CsIF6 (R-3) / r2SCAN meta-GGA / formation energy: -2.1 eV per atom
PtRh2W3 (#156) / DFT (PBEsol) / density of states within about 0.2 eV of the Fermi level: 0.915 states/eV per atom / Drude plasma energy (mean over directions): 5.584 eV / Drude plasma energy (in the basal plane): 6.422 eV / Drude plasma energy (along c): 3.326 eV / resistivity times mean free path, ρλ (mean over directions): 7.544 10⁻¹⁶ Ω m² / resistivity times mean free path, ρλ (in the basal plane): 5.902 10⁻¹⁶ Ω m²
AlN, +1% uniaxial strain along [0001] / DFT (PBEsol) / lowest optical phonon at the zone centre (negative if imaginary): 232.4 cm⁻¹ / mean lattice thermal conductivity at 300 K: 293.5 W/(m K) / lattice thermal conductivity across the c axis at 300 K: 305.6 W/(m K) / lattice thermal conductivity along the c axis at 300 K: 269.3 W/(m K) / mean lattice thermal conductivity at 300 K with a single isotope of each element: 293.8 W/(m K) [measured: unstrained AlN (P63mc): thermal conductivity 285 W/(m K) (295 K); unstrained AlN (hexagonal, P63mc): thermal conductivity 285 W/(m K)]
AlAs3Ga2 (#20) / AM05 (remark: doubtful: it includes the strain energy of another functional's geometry) / formation energy: -0.4 eV per atom
AuCl2Li (#122) / TASK / hole mass (harmonic mean over directions): 3.564 m_e
tetragonal perovskite BaO3Pb, +2% biaxial strain in the (100) plane, other dimensions held / r2SCAN meta-GGA / energy relative to the unstrained cell: 10.26 meV/atom / mean in-plane stress, positive in tension: 4.932 GPa
AsIn2N (#115), -2.4% biaxial strain in the (001) plane, other dimensions held / HSE06 hybrid DFT / density of states within about 0.2 eV of the Fermi level: 0.103 states/eV per atom
ordered PbHgS0.5Te1.5 (#160) / revPBE0+SOC / theoretical smallest direct gap: 0.584 eV